Within EAM (force field), fluorite-type Al2Cu [Fm-3m] (+1.5% biaxial strain in the (001) plane) is found to have a min. optical phonon freq. at Γ (imag. as negative) of 300.0 cm⁻¹.
Within DFT-PBEsol, Mg<sub>6</sub>S<sub>2</sub>Se<sub>3</sub>Te [P3m1] is found to have a formation energy of -1.19 eV per atom.
HfB (hafnium monoboride) [Fm-3m] (on the lattice of HfC) was studied in DFT (r2SCAN), where its density of states within about 0.2 eV of the Fermi energy equals 0.464 states/eV per atom, its average v<sub>F</sub> equals 7.762 10⁵ m/s, its Hill-averaged shear modulus G<sub>H</sub> equals 124.5 GPa, its polycrystalline Young's modulus (Hill) equals 324.9 GPa, its elastic stiffness c11 equals 626.6 GPa and its elastic stiffness c12 equals 104.4 GPa.
CsNiSnF<sub>7</sub> [Cmcm] was studied in PBE+U, where its formation energy equals -2.72 eV per atom.
When MgGeN2 (Pna21) is measured, the band gap is 4.28 eV (film, optical transmittance). MgGeN<sub>2</sub> (magnesium germanium nitride) [P3m1] was studied in PBE0, where its theoretical bandgap energy equals 2.06 eV.
CsMgCl<sub>3</sub> (cesium magnesium chloride) [R-3m] was studied in WC (remark: doubtful: it includes the strain energy of another functional's geometry), where its formation energy equals -2.03 eV per atom.
Within PET-MAD-S 1.6 (machine-learned potential), PbSiGe<sub>2</sub> [P3m1] (+1.5% biaxial strain in the (0001) plane, other dimensions held) is found to have a ΔE vs. the undeformed cell of 4.667 meV per atom and a mean in-plane stress (negative in compression) of 1.836 GPa.
Within DFT-PBE, YScAlN<sub>3</sub> [C2/m] (+2.4% uniaxial strain along [001]) is found to have an electron effective mass m* of 0.29 m0.
As measured, AgCl (Fm-3m) has an electronic permittivity of 4 (table mostly at 300 K). B3 silver chloride was studied in PBE+D3(BJ) (remark: doubtful), where its direction-averaged optical dielectric constant equals 3.792.
Measurements on CuBiS2 (Pnma) find a volume of 21.81 Å³/atom (diffraction). Within rev-vdW-DF2, CuBiS<sub>2</sub> [P3m1] is found to have an atomic volume of 23.4 Å3/atom.
ordered NbS<sub>0.5</sub>SeTe<sub>0.5</sub> [P3m1] was studied in rev-vdW-DF2, where its density of states within about 0.2 eV of the Fermi energy equals 1.055 states/eV per atom.
Within hybrid DFT (HSE06), a freestanding sheet of PbSe (lead selenide) (on the lattice of SnSe) is found to have a theoretical bandgap energy of 1.53 eV.
Within DFT (r2SCAN), TiMoSi2 [Pmm2] (+1.5% biaxial strain in the (001) plane) is found to have a density of states within about 0.2 eV of the Fermi energy of 0.401 states/eV per atom, an average v<sub>F</sub> of 5.872 10⁵ m/s, a ΔE vs. the undeformed cell of 6.204 meV per atom and a mean in-plane stress (negative in compression) of 4.768 GPa.
Within DFT-PBEsol, ordered In<sub>0.5</sub>Ga<sub>0.5</sub>Sb [P3m1] (+1% biaxial strain in the (0001) plane) is found to have an a of 4.488 Å, a c of 7.300 Å, a ρ of 5.582 g/cm^3, an average nearest-neighbor distance of 2.704 Å, a minimum first-shell distance around In of 2.783 Å and a longest center-to-vertex distance in the In coordination polyhedron of 2.817 Å.
Within GLLB-SC, ordered GeS<sub>0.5</sub>Se<sub>0.5</sub> [Pmn2<sub>1</sub>] is found to have a reciprocal of the direction-averaged inverse hole effective mass of 0.330 m0.
Within DFT-PBE, ReNi<sub>4</sub> [I4/m] is found to have an atomic volume of 11.5 Å3/atom.